Calculated properties

DFT (r2SCAN) gives Ta$_3$NbW$_8$ (space group Cm) a bulk modulus of 276 GPa.
DFT (r2SCAN) predicts that a (001) slab of Pd$_6$Au$_5$In (space group Immm) (18.7 Å film) (remark: doubtful) has an electronic density of states near the Fermi level (within about 0.2 eV) of 0.413 states/eV per atom.
DFT-LDA predicts that the point defect V$_\text{Si}^{0}$ in Mg$_2$SiTe$_4$ (space group I$\bar{4}$2m) (56-atom cell, from the pure elements) (remark: doubtful: it includes the strain energy of another functional's geometry) has a formation energy E$_f$ of 3.08 eV.
hybrid DFT (HSE06) gives the point defect Hf$_\text{Ti}$ in TiIrGe (space group P$\bar{6}$2c) (1 in 12) an electronic density of states near the Fermi level (within about 0.4 eV) of 0.236 states/eV per atom.
When Pb2SnSe3 (alloy, Fm-3m) is measured, the band gap is 0.1 eV (film, doped, 2 K, infrared Landau-level magneto-spectroscopy). WC predicts that the (100) surface of Pb2SnSe3 (space group Cmmm) (9.1 Å film) has a calculated E$_g$^dir of 0.403 eV.
r²SCAN+SOC gives a (001) slab of YAu$_2$ (space group I4/mmm) (13.4 Å film) (remark: doubtful: it includes the strain energy of another functional's geometry) a surface formation energy of 1.38 J/m².
r²SCAN+SOC predicts that the (110) surface of Pd3CuGa2 (space group P4/mmm) (4.4 Å film) (remark: doubtful) has an electron work function of 4.72 eV.
rVV10 gives AgAl$_2$In$_3$Se$_8$ (space group P$\bar{4}$) (remark: doubtful: it includes the strain energy of another functional's geometry) a mixing energy relative to AgIn$_5$Se$_8$ and AgAl$_5$Se$_8$ in the P$\bar{4}$2m structure of -4.203 meV per atom.
DFT (PBEsol) gives Fe$_6$Pt$_3$PdNi$_2$ (space group P4/mmm) a formation energy from the elements of -0.09 eV/atom.
DFT (PBEsol) gives the point defect Hf$_\text{Sc}^{0}$ in Sc$_2$HfPt$_9$ (space group P4/mmm) (24-atom cell, from the pure elements) a formation energy E$_f$ of -0.36 eV.
PET-MAD-S 1.6 (machine-learned potential) predicts that Sn5CdTe5Se (space group Cm) has a bulk modulus of 28 GPa.
hybrid DFT (HSE06) gives the point defect V$_\text{Sc}^{0}$ in Sc$_3$MnAl$_3$Si$_2$ (space group P31m) (27-atom cell) (remark: not the ground state; doubtful) a total magnetic moment per cell of 8.176 μB.
hybrid DFT (HSE06) predicts that a two-dimensional (2D) nanosheet of Sn$_3$S$_2$Se$_4$ has a calculated widest gap in the density of states around E$_F$ of 1.672 eV and a calculated HOMO-LUMO gap of 1.672 eV.
hybrid DFT (HSE06) predicts that the point defect C$_\text{B}$ in Mn$_2$Co$_{21}$B$_6$ (space group Fm$\bar{3}$m) (1 in 6) (remark: doubtful: it includes the strain energy of another functional's geometry) has a substitution energy E$_{sub}$ of 1.00 eV.
MACE-MPA-0 (machine-learned potential) predicts that CuZn$_2$Al (space group Pmmn) has a bulk modulus of 84 GPa.
TM predicts that the point defect Cd$_\text{Pd}$ in TiPt$_9$Pd$_2$ (space group P4/mmm) (1 in 4) has an electronic density of states near the Fermi level (within about 0.4 eV) of 1.003 states/eV per atom.